Simulation summary

compound; space group; case; functional; remark; result; observed
Cs2AgInI6; P4/mmm; -; PW91; -; DOS near E_F (about ±0.2 eV) 0.147 states/eV per atom; -
NbVCN; #123; -2.4% biaxial strain parallel to (001); PBEsol; -; "DOS near E_F (about ±0.2 eV) 0.482 states/eV per atom; mean magnitude of the group velocity on the Fermi surface 5.728 10⁵ m/s; total energy per atom referenced to zero strain 31.83 meV/atom; direction-averaged in-plane stress σ_ip (positive for tension) -23.19 GPa"; -
SnMoSe4 (tin molybdenum selenide); #156; -; r2SCAN+rVV10; -; DOS near E_F (about ±0.2 eV) 0.243 states/eV per atom; -
tetrataenite (FeNi); -; -1.6% [001] uniaxial strain; PBEsol; -; "DOS near E_F (about ±0.2 eV) 0.635 states/eV per atom; mean magnitude of the group velocity on the Fermi surface 4.541 10⁵ m/s; spin polarization near the Fermi level -35.43 %; max. atomic spin moment m_s 2.540 μ_B; total energy per atom referenced to zero strain 1.892 meV/atom; σ_uniaxial (tensile > 0) -3.476 GPa"; unstrained Fe0.5Ni0.5 (alloy, Fm-3m): ordered moment 2.6 μB (for Fe, neutron diffraction and magnetometry)
HfVCN; #119; -; r2SCAN; -; DOS near E_F (about ±0.2 eV) 0.421 states/eV per atom; -
iron monoboride; #62; +2.4% [010] uniaxial strain; PBEsol; -; "DOS near E_F (about ±0.2 eV) 0.829 states/eV per atom; spin polarization near the Fermi level -79.38 %; max. atomic spin moment m_s 1.135 μ_B; total energy per atom referenced to zero strain 2.785 meV/atom; σ_uniaxial (tensile > 0) 4.214 GPa"; unstrained FeB (Pnma): ordered moment 1.1 μB (for Fe, 4 K, magnetisation)
SrCuO2 (strontium copper oxide); #63; -; PBE; -; DOS near E_F (about ±0.2 eV) 0.170 states/eV per atom; -
SnSb; P4/mmm; +1.5% uniaxial strain along [110]; r2SCAN; -; "DOS near E_F (about ±0.2 eV) 0.511 states/eV per atom; total energy per atom referenced to zero strain 0.335 meV/atom; σ_uniaxial (tensile > 0) 0.332 GPa"; -
Eu2OTe; R-3m; +2.4% uniaxial strain along [11-20], other dimensions held; PBE; doubtful; "DOS near E_F (about ±0.2 eV) 0.558 states/eV per atom; spin polarization near the Fermi level 96.22 %"; -
Ti2NbN3; I4/mmm; -; optB88-vdW; -; DOS near E_F (about ±0.2 eV) 0.428 states/eV per atom; -
Ir4CdAlB4 (iridium cadmium aluminum boride); #12; -; r2SCAN; -; DOS near E_F (about ±0.2 eV) 0.222 states/eV per atom; -
Sr2CuO2I2; I4/mmm; -; PBE+D3(BJ); doubtful; DOS near E_F (about ±0.2 eV) 0.150 states/eV per atom; -